{"compound": "Al3AsN2(100)", "space_group": "Imm2", "system": "8.2 Å thin film", "method": "r2SCAN+SOC", "theoretical energy gap [eV]": 1.9}
{"compound": "CdZnTe2", "space_group": "P3m1", "system": "In substituting for Cd, 11.1% In", "method": "r2SCAN", "lattice parameter a [Å]": 4.474, "lattice parameter c [Å]": 7.424, "average of the 4 shortest interatomic distances from the doping site [Å]": 2.895, "change in cell volume per atom [%]": 1.014}
{"compound": "AlGaInP3(11-20)", "space_group": "P3m1", "system": "4.0 Å thin film", "method": "HSE06@PBE", "electron affinity (EA) [eV]": 3.4}
{"compound": "Li4SrN2", "space_group": "I41/amd", "method": "WC", "formation energy from the elements [eV atom⁻¹]": -0.6}
{"compound": "CGeSn2", "space_group": "R3m", "method": "MACE-MPA-0 (machine-learned potential)", "bulk modulus K [GPa]": 73}
{"compound": "BN", "space_group": "P-6m2", "system": "neutral B vacancy (site 2 of 2), 36-atom cell, N-rich", "method": "rev-vdW-DF2", "formation energy E_f [eV]": 7.3}
{"compound": "Ga6La", "space_group": "P4/nbm", "method": "PBEsol", "density [g/cm^3]": 6.763, "mean nearest-neighbour (NN) spacing [Å]": 2.581, "lattice parameter a [Å]": 5.971, "lattice parameter c [Å]": 7.676, "avg. distance from Ga to its 5 NNs [Å]": 2.697, "lab value": "a = 6.094, c = 7.692 Å (Ga6Pu type)"}
{"compound": "In2Ge2O7 (indium germanate)", "space_group": "Fd-3m", "system": "neutral O_i, 44-atom supercell, referenced to the pure elements", "method": "vdW-DF", "remark": "doubtful: it includes the strain energy of another functional's geometry", "formation energy E_f [eV]": 3.3}
{"compound": "BrClK2(11-20)", "space_group": "R-3m", "system": "9.2 Å thin film", "method": "HSE06", "theoretical Eg^dir [eV]": 5.109}
{"compound": "Mg4O8SiSn", "space_group": "F-43m", "method": "RPBE", "remark": "doubtful: it includes the strain energy of another functional's geometry", "ΔH_mix relative to Mg2SnO4 (Fd-3m) and Mg2SiO4 (Fd-3m) [meV/atom]": 28.75}
{"compound": "YCo3Ni2", "space_group": "Cmmm", "method": "revPBE", "theoretical energy gap [eV]": 0.0}
{"compound": "SnSi3CGe3", "space_group": "Cm", "system": "(010) surface, 11.4 Å film", "method": "vdW-DF", "remark": "doubtful: it includes the strain energy of another functional's geometry", "surface energy per unit area [J/m2]": 1.0}
{"compound": "K2RuMoO6", "space_group": "P4/mmm", "system": "neutral H interstitial, 30-atom cell, from the pure elements", "method": "PBEsol", "remark": "doubtful: it includes the strain energy of another functional's geometry", "formation energy E_f [eV]": -0.2}
{"compound": "S4VW", "space_group": "P-6m2", "system": "Ga_V, site fraction 1/4", "method": "vdW-DF-C09", "remark": "doubtful: it includes the strain energy of another functional's geometry", "substitution energy [eV]": 3.8}
{"compound": "cuprite (cuprous oxide)", "system": "(111) face, 5.0 Å thin film", "method": "HSE03", "VBM depth below vacuum [eV]": 5.9, "lab value": "ionisation energy = 5.62 eV (cuprite, simple cubic, (111) face, 300 K, photoemission with 6 eV laser light)"}
{"compound": "TaSe2 (tantalum diselenide)", "space_group": "P63/mmc", "system": "As_Se, site fraction 1/16", "method": "PBE+D3(BJ)", "substitution energy [eV]": 1.7}
{"compound": "HfSeTe", "space_group": "P3m1", "system": "2D sheet, 3L", "method": "PBE", "N(E) within ~0.2 eV of EF [states/eV per atom]": 0.217}
{"compound": "B2NP(11-20)", "space_group": "P3m1", "system": "4.3 Å thin film", "method": "PBE", "remark": "doubtful: the gap is so narrow that the bands may be crossed or inverted", "theoretical Eg^dir [eV]": 0.712}
{"compound": "MnSe (manganese selenide)", "space_group": "Fm-3m", "method": "MACE-MPA-0 (machine-learned potential)", "formation energy from the elements [eV atom⁻¹]": -0.4, "lab value": "MnSe (cubic, Fm-3m): formation enthalpy = -149 kJ/mol (298 K)"}
{"compound": "alpha-Si3N4", "space_group": "P31c", "system": "neutral N vacancy (site 1 of 4), 28-atom cell, N-rich", "method": "PBEsol+D3", "remark": "doubtful: it includes the strain energy of another functional's geometry", "formation energy E_f [eV]": 6.1}
{"compound": "GeSn", "space_group": "P3m1", "system": "Ti_Sn (site 2 of 3), site fraction 1/12", "method": "PBEsol", "lattice parameter a [Å]": 4.236, "lattice parameter c [Å]": 10.84, "average of the 4 shortest interatomic distances from the doping site [Å]": 2.624, "change in cell volume per atom [%]": -2.574}
{"compound": "CRe2", "space_group": "P63/mmc", "system": "Mn_Re, site fraction 1/16", "method": "r2SCAN", "N(E) within ~0.4 eV of EF [states/eV per atom]": 0.276}
{"compound": "GeN4SiSn", "space_group": "P21/m", "method": "LDA", "min. optical phonon freq. at Γ (imag. as negative) [cm⁻¹]": 83.20, "average high-frequency dielectric constant": 5.098, "zero-frequency electronic refractive index (directional average)": 2.258}
{"compound": "S6Sn2Ti", "system": "2D sheet", "method": "HSE06", "remark": "doubtful: the step to a band edge, which was taken from another method's bands, may not hold here", "electron affinity (EA) [eV]": 5.5}